Computed values

Within DFT (r2SCAN), La6O10 (P-31m) is found to have an atomic volume of 16.3 Å3/atom.
vanadium rhenium sulfide (VReS4) (Pnma) was studied in r2SCAN+rVV10, where its atomic volume equals 17.5 Å3/atom.
Within DFT (r2SCAN), ErNiZnSi2 (Cmmm) is found to have an atomic volume of 16.6 Å3/atom.
Within HSE06+D3, PF3 (I-43d) is found to have an atomic volume of 19.1 Å3/atom.
GeS2 (P4_2/nmc) was studied in r2SCAN+rVV10, where its atomic volume equals 22.2 Å3/atom. In experiments on GeS2 (I-42d), the volume is 22.88 Å³/atom (diffraction).
magnesium tin telluride (MgSnTe2) (P6_3mc) was studied in r2SCAN+rVV10, where its atomic volume equals 29.3 Å3/atom.
cobalt nickel gallium germanide (CoNi2Ga2Ge) (Ama2) was studied in DFT (r2SCAN), where its atomic volume equals 13.7 Å3/atom.
Within DFT (r2SCAN), Sc3B3N (P-3m1) (spin-restricted) is found to have an atomic volume of 11.5 Å3/atom.
LiAgSc2S4 (Imma) was studied in DFT (r2SCAN), where its atomic volume equals 18.8 Å3/atom.
Within DFT (r2SCAN), scandium aluminum germanide (Sc3Al8Ge) (C2/m) is found to have an atomic volume of 17.0 Å3/atom.
Within DFT (r2SCAN), BaTeO3 (P4_1) is found to have an atomic volume of 18.8 Å3/atom. In the lab, BaTeO3 (P21/m) shows a volume of 18.76 Å³/atom (diffraction).
Within r2SCAN+rVV10, lithium tantalum molybdenum nitride (LiTa8Mo4N16) (P4/mmm) is found to have an atomic volume of 10.5 Å3/atom.
Tm2AsS (R-3m) was studied in DFT (r2SCAN), where its atomic volume equals 21.6 Å3/atom.
Within r2SCAN+rVV10, lanthanum tin oxide (La2SnO) (P4/nmm) is found to have an atomic volume of 26.3 Å3/atom.
Within DFT-LDA, Ru2HfSc2Y2Ba2As2O8 (I4/mmm) is found to have an atomic volume of 14.3 Å3/atom.
GeSeS (I-42d) was studied in DFT (PBEsol), where its atomic volume equals 50.2 Å3/atom.
SnCa2C6O6N6 (R-3) was studied in r2SCANh, where its atomic volume equals 11.5 Å3/atom.
Within DFT (r2SCAN), Sc4InGe3O4 (P-4m2) is found to have an atomic volume of 16.3 Å3/atom.
Within DFT (r2SCAN), InHfN2 (R-3m) is found to have an atomic volume of 15.1 Å3/atom.
Mo2B (I4/m) was studied in DFT (r2SCAN), where its atomic volume equals 12.2 Å3/atom. In experiments on Mo2B (I4/mcm), the volume is 12.15 Å³/atom (diffraction).
Within DFT (r2SCAN), zirconium beryllium phosphide (Zr2BeP2) (P6_3/mmc) is found to have an atomic volume of 15.6 Å3/atom.
strontium lanthanum copper oxide (Sr2LaCu3O7) (Pmmm) was studied in DFT (r2SCAN), where its atomic volume equals 13.0 Å3/atom.
Within hybrid DFT (HSE06), lithium copper arsenide (LiCuAs2) (Pna2_1) is found to have an atomic volume of 17.7 Å3/atom.
Within DFT (r2SCAN), calcium copper oxide (CaCu6O8) (Fm-3m) is found to have an atomic volume of 12.8 Å3/atom.
Within DFT (r2SCAN), intermetallic Co4Be17Al3 (R3m) is found to have an atomic volume of 8.9 Å3/atom.
GeSi2Se6 (C2/c) was studied in HSEsol, where its atomic volume equals 25.7 Å3/atom.
nickel platinum oxide (NiPtO3) (C2/m) was studied in r2SCAN+U, where its atomic volume equals 11.6 Å3/atom.
cesium lithium arsenide (Cs2LiAs7) (R3m) was studied in r2SCAN+rVV10, where its atomic volume equals 31.0 Å3/atom.
scandium zirconium titanium carbide (Sc2Zr6TiC9) (P-31m) was studied in DFT (r2SCAN), where its atomic volume equals 12.7 Å3/atom.
Within DFT (r2SCAN), lanthanum silver titanium oxide (La2Ag2Ti3O10) (I4/mmm) is found to have an atomic volume of 12.5 Å3/atom. In the lab, La2Ag2Ti3O10 (I4/mmm) shows a volume of 12.43 Å³/atom (diffraction).
cristobalite-like GeSe2 (I-42d) was studied in r2SCAN+rVV10, where its atomic volume equals 27.0 Å3/atom.
Y2TeS2 (Immm) was studied in r2SCAN+rVV10, where its atomic volume equals 29.9 Å3/atom.